rhombohedral Pd$_2$Se$_3$ (space group R$\bar{3}$m, no. 166), (0001) surface plane by r2SCAN+rVV10 -> E$_{vac}$ − E$_F$ 5.46 eV
V3MoO6 (space group R3) by r2SCAN+U, by a search for non-collinear orders -> net magnetic moment (non-collinear calculation) 0.00 μB per formula unit
tetragonal Li$_2$S$_4$SiSr (space group I$\bar{4}$2m, no. 121) by HSE06 hybrid DFT -> calculated E$_g$ 3.78 eV; vs lab value: band gap 3.94 eV (tetragonal)
rhombohedral CuGa$_2$Li$_6$ (space group R$\bar{3}$m, no. 166), (10$\bar{1}$1) surface plane by r2SCAN meta-GGA -> surface energy γ 0.65 J/m^2
4H-MnO$_3$Sr (space group P6$_3$/mmc, no. 194) by PBE0 -> mean atomic volume 11.6 Å³/atom; vs lab value: volume 11.64 Å³/atom (diffraction)
triclinic MnO$_7$TeV$_2$ (space group P$\bar{1}$, no. 2) by r2SCAN+U -> calculated E$_g$ 1.38 eV
Th3P4-type As$_4$Th$_3$ by r2SCAN meta-GGA -> bulk modulus B$_0$ 101 GPa
triclinic CaMn$_{16}$O$_{32}$ (space group P1, no. 1) by r2SCAN+U -> mean atomic volume 11.1 Å³/atom
AlCTi$_2$ MAX phase (space group P6$_3$/mmc, no. 194) by r2SCAN meta-GGA -> elastic shear modulus 124 GPa, Young's modulus 290 GPa; vs lab value: shear modulus 118 GPa, Young's modulus 277 GPa (polycrystal, ultrasonic speeds of sound)
Mo2C (space group P-31m) by r2SCAN+DMFT at 600 K with a fixed double counting -> relative DMFT spectral weight of the magnetic ions at the poorer gap edge (taken as 0 for no gap or a gap set by a wide band) 0.00 %
rhombohedral Al$_3$MnNi$_4$ (space group R$\bar{3}$m, no. 166) by r2SCAN meta-GGA -> elastic shear modulus 61 GPa, Young's modulus 163 GPa
orthorhombic MgO$_4$Ru (space group Cmcm, no. 63) by r2SCAN meta-GGA -> elastic shear modulus 35 GPa, Young's modulus 87 GPa
MnGa2Se4 (space group I-4) by r2SCAN+rVV10 -> calculated E$_g$ 2.08 eV; vs lab value: optical gap 2.5 eV (at 298 K, from a Tauc plot of absorption, on a single crystal)
rhombohedral Ge$_2$MgNiO$_6$ (space group R3, no. 146), double counting: following, bands: r2scan, kelvin: 600 by r2SCAN+DMFT at 600 K, paramagnetic -> calculated energy gap of the paramagnetic state from dynamical mean-field theory 5.2 eV, largest dynamically screened local magnetic moment along a single axis in the paramagnetic phase (DMFT) 1.89 μ_B, maximum instantaneous local moment along a single axis (DMFT) 1.92 μ_B
rhombohedral GeMg$_3$Rh$_3$ (space group R$\bar{3}$m, no. 166) by r2SCAN meta-GGA -> mean atomic volume 16.0 Å³/atom
half-Heusler PdSbY by the relaxation of a second structure type (r2SCAN) -> ΔE$_g$ (DFT, original → ZrBeSi-type structure) -0.29 eV, ΔV/V$_0$ (original phase → ZrBeSi-type) -3.5 %
rhombohedral MgMnO$_6$Ti$_2$ (space group R3, no. 146) by r2SCAN+U -> mass density 4.26 g/cm^3, formation energy with respect to competing phases 3 meV per atom
AlN, temperature: 300 by r2SCAN meta-GGA -> c-axis lattice thermal conductivity at 300 K from the Boltzmann transport equation with r2SCAN 308.54 W/mK; vs lab value: thermal conductivity 285 W/(m K) (hexagonal)
Pu3Cu2Si3 (space group Cmcm) by r2SCAN meta-GGA -> maximum on-site magnetic moment 4.95 μ_B, μ_0M_s 1.25 T, magnitude of the spin polarisation P at the Fermi energy 79 %, energy by which FM order is favored over the best competing order 29 meV per magnetic atom
orthorhombic Cu$_2$MgS$_3$SeSi (space group Pmn2$_1$, no. 31) by HSE06 hybrid DFT -> calculated min. direct gap 2.79 eV, calculated E$_g$^SOC 2.74 eV
FeCoB2 (space group Pmc21) by the RPA on formation and cohesion (on r2SCAN's orbitals) -> cohesive energy in the random-phase approximation 5.14 eV/atom
monoclinic C$_4$RhSc$_3$ (space group C2/m, no. 12) by r2SCAN meta-GGA -> mass density 5.12 g/cm^3, formation energy with respect to competing phases -27 meV per atom, E$_{coh}$ 6.61 eV/atom, DOS at E$_F$ 0.19 per eV per atom
trigonal GeNaSbTe$_3$ (space group P3m1, no. 156) by the Wannier-Mott model (on r2SCAN's masses and permittivity) (remark: by the Wannier-Mott model) -> calculated E$_b$ of the optical-gap exciton 0.01 eV
trigonal Al$_2$NbTi$_3$ (space group P$\bar{3}$m1, no. 164), (01$\bar{1}$2) surface plane by r2SCAN meta-GGA -> E$_{vac}$ − E$_F$ 4.14 eV